* Li2PtSi2 in No. 166: r2SCAN atomic volume 12.8 A^3/atom
* ScZr2ON2 in No. 139: PBE atomic volume 11.9 A^3/atom
* Li3Mg3GaPb2 in No. 189: r2SCAN atomic volume 21.1 A^3/atom
* TiSnTe in P4/nmm: r²SCAN+rVV10 atomic volume 22.2 A^3/atom
* KAuF2 in I4/mcm: r²SCAN+rVV10 atomic volume 17.4 A^3/atom
* RbLiSiF6 in No. 156: r2SCAN atomic volume 16.3 A^3/atom
* Th2Au2Zn in No. 127: r2SCAN atomic volume 24.7 A^3/atom
* Ag3O in No. 162: r2SCAN atomic volume 15.3 A^3/atom [observed: volume = 15.16 Å³/atom (diffraction)]